## KCu3Ni3Sc(P2O7)4 [P2]
r2SCAN+U results
bulk modulus K: 126 GPa

## Al₅CuV₂ [No. 123]
DFT (r2SCAN) results
bulk modulus K: 128 GPa

## Sc2Hf5NbN8 [I4/mmm]
DFT (r2SCAN) results
bulk modulus K: 269 GPa

## Hg₄Ra₅As₂ [No. 164]
r2SCAN+D4 results
bulk modulus K: 16 GPa

## Zr₆Sc₂N₇ [No. 225]
DFT (r2SCAN) results
bulk modulus K: 227 GPa

## ZnLa₂GeO₂ [No. 194]
DFT (r2SCAN) results
bulk modulus K: 91 GPa

## Nb₁₄Ba₄O₂₃ [No. 65]
DFT (r2SCAN) results
bulk modulus K: 182 GPa

## hexagonal C40 TiSi₂
DFT (PBEsol) results
bulk modulus K: 154 GPa
experiment: TiSi2 (Fddd): bulk modulus = 148.9 GPa (single crystal, Hill average of Nakamura's measured elastic constants)

## CaLaFeTaO6 [Pc]
r2SCAN+U results
bulk modulus K: 157 GPa

## Ta₃CuSr₄O₁₂ [No. 14]
DFT (r2SCAN) results
bulk modulus K: 151 GPa

## InMg₂AgS₄ [No. 121]
r2SCAN+rVV10 results
bulk modulus K: 61 GPa

## OsGaO₄ [No. 12]
DFT (r2SCAN) results
bulk modulus K: 191 GPa

## Li₂H₄TeO₆ [No. 12]
r2SCAN+D4 results
bulk modulus K: 54 GPa

## PaLi₂Br₆ [No. 58]
r2SCAN+rVV10 results
bulk modulus K: 22 GPa

## AlBiSr₂O₆ [No. 225]
DFT (r2SCAN) results
bulk modulus K: 156 GPa

## V₇Sc₄C₉ [No. 8]
DFT (r2SCAN) results
bulk modulus K: 194 GPa